r2SCAN gives Bi1 O6 Sb1 Ti1 (P312, #149) a density ρ of 6.70 g cm⁻³, an energy above the convex hull of competing phases of 27 meV atom⁻¹ and a cohesive energy of 5.04 eV per atom.

r2SCAN gives orthorhombic iridium monosilicide a calculated VBM–CBM gap of 0.0 eV.

phonons alone in r2SCAN, at 300 K gives Be1 Mg1 Pt2 (P4/mmm, #123) an electronic mean free path ℓ at T = 300 K calculated with r²SCAN of 29.7 nm.

PBEsol, from the optical spectrum predicts that MgNiB (Pnma) (wavelength: 250, thickness: 10) has a Drude plasma frequency of 3.71 eV.

r2SCAN predicts that Mo6 Na1 Se8 (R-3, #148) has a magnetic moment of 0.0 μB/atom.

r2SCAN+rVV10 predicts that Cl9 Cs3 Ge1 Mn2 (P-3m1, #164) has an effective mass of electrons of 1.16 m_e.

r2SCAN gives TlReO4 (I41/amd) a magnetic moment of 0.0 μB/atom.

r2SCAN+rVV10 gives Ba1 H1 Sb1 (P4/nmm, #129) a cell volume per atom of 29 Å^3/atom.

phonons alone in PBEsol, at 300 K predicts that Ca2 Pd3 Si1 (R-3m, #166) has an electron mean free path λ (300 K) of 17.8 nm.

r2SCAN+rVV10 gives Cu2 Sn1 Te3 (Imm2, #44) a formation energy per atom of -0.1 eV per atom. When Cu2 Sn1 Te3 (phase not stated) is measured, the formation enthalpy is -118.7 kJ/mol (298 K, EMF).

r2SCAN gives Ca2BeSi3N6 (P1) a density ρ of 3.31 g cm⁻³, an energy above the convex hull of competing phases of 1 meV atom⁻¹ and a cohesive energy of 5.65 eV per atom.

r2SCAN+rVV10 predicts that Li2Ti3Bi4 (P63/mcm) has a density ρ of 8.30 g cm⁻³, a cohesive energy of 3.32 eV per atom and a DOS at the Fermi level of 0.327 per eV per atom.

G0W0 from r2SCAN gives cubic double perovskite BYNO a lowest direct QP gap from one-shot GW starting from r2SCAN of 4.90 eV and an energy difference between the lowest direct and fundamental quasiparticle gaps (G₀W₀, r²SCAN starting point) of 0.00 eV. Experimentally, it has a band gap of 3.8 eV (powder, diffuse reflectance).

r2SCAN gives Mg1 Na2 S4 Sn1 (I-42m, #121) (remark: without LO-TO splitting) a highest optical phonon frequency at Γ of 355 1/cm.

r2SCAN gives magnesium silicon phosphide (P-4m2, #115) a cell volume per atom of 21 Å^3/atom. When MgSiP2 (I-42d) is measured, the volume is 20.65 Å³/atom (diffraction).

HSE06 predicts that rhombohedral perovskite cesium germanium triiodide has a calculated VBM–CBM gap of 1.0 eV. In the lab, it shows a band gap of 1.6 eV.

r2SCAN predicts that Ag2 Ba1 Ge2 (I4/mmm, #139) has a formation energy per atom of -0.4 eV per atom.

r2SCAN+rVV10 predicts that O4 Rb3 Ta1 (P213, #198) has a lowest zone-center optical phonon frequency of -52 1/cm and a highest Γ-point phonon frequency including LO–TO splitting of 858 1/cm.

r2SCAN, of the electrons alone, at long wavelengths gives tungsten(VI) oxide (P6mm, #183) a RI of 2.240 and a birefringence of 0.356. As measured, WO3 (P21/c) has a refractive index of 2.5 (single crystal, 298 K, mean of principal indices, modified Chaulnes method) and a size of the birefringence of 0.42 (single crystal, 298 K, maximum birefringence, modified Chaulnes method).

PBEsol, Reuss's bound at 300 K predicts that Ga3 Pd5 (Cmmm, #65) has a PBEsol Reuss bulk modulus KR at 300 K of 163.1 GPa.

r2SCAN, for the best-conducting or the mean polarisation gives LiZn2 (Cmcm) an Epl of the lowest plasmon mode (best-conducting or average polarization) of 11.81 eV.

r2SCAN predicts that magnesium indium oxide (Imma, #74) has a formation energy per atom of -2.1 eV per atom.

r2SCAN predicts that Bi2 I2 Mg1 (R-3m, #166) has a density ρ of 5.88 g cm⁻³, an energy above the convex hull of competing phases of 34 meV atom⁻¹ and a cohesive energy of 2.46 eV per atom.

r2SCAN gives HgInGaTe4 (I-4) a cell volume per atom of 34 Å^3/atom.

r2SCAN gives K1 La1 Nb4 O12 (Pm, #6) a cell volume per atom of 14 Å^3/atom.

r2SCAN+rVV10 gives Ac1 La2 Tl1 (P4/mmm, #123) a formation energy per atom of -0.3 eV per atom.

the Bethe-Salpeter equation (on r2SCAN's bands) gives H1 Hg1 O4 S1 (P21/c, #14) a lowest singlet exciton binding energy from the Bethe–Salpeter equation of 1.100 eV, a splitting between the lowest singlet and the lowest bright exciton of 0.000 meV, an energy of the first non-dark singlet exciton relative to the lowest singlet of 0.000 meV, a total oscillator strength of the first bright excitonic transition of 0.32 per nm³, a polarization-maximized oscillator strength of the lowest bright excitonic transition of 1.0 per nm³ and an exciton singlet–triplet splitting of 1005.5 meV.

r2SCAN gives SrZn4 (I4/mmm) a magnetic moment of 0.0 μB/atom.

r2SCAN predicts that Rb3NbO4 (Pmn21) has a largest squared coupling factor of the longitudinal thickness mode of 12.3 %, a largest d33 over all crystal orientations of 45.0 pC/N, a maximum longitudinal piezoelectric stress coefficient of 0.46 C/m2, a maximum e31,f of 0.60 C/m2, a highest longitudinal piezoelectric g constant of 559.7 mV m/N and a maximum energy harvesting figure of merit e31,f²/ε of 6.2 GPa.

a learned potential, which relaxed it where DFT didn't predicts that titanium nitride (P63/mmc, #194) has a MLIP equilibrium volume V0 of 9.52 Å^3/atom, a formation energy of the structure optimised solely with a machine-learnt potential of -1.718 eV per atom and a ΔE_hull from MLFF-only structural relaxation of 78 meV atom⁻¹.

a learned potential, on a structure that the potential relaxed and DFT didn't gives Cs6Te (P63/mmc) a volume of the MLFF-optimized structure without DFT optimization of 86.27 Å^3/atom, an E_f (MLIP energy and geometry, not DFT-relaxed) of -0.427 eV per atom and a machine-learned force field energy above the hull of competing phases (MLFF-optimised geometry, not optimised by DFT) of 89 meV atom⁻¹.

r2SCAN predicts that Hf1 Mg1 O6 W1 (P312, #149) has a density ρ of 7.90 g cm⁻³ and a cohesive energy of 6.62 eV per atom.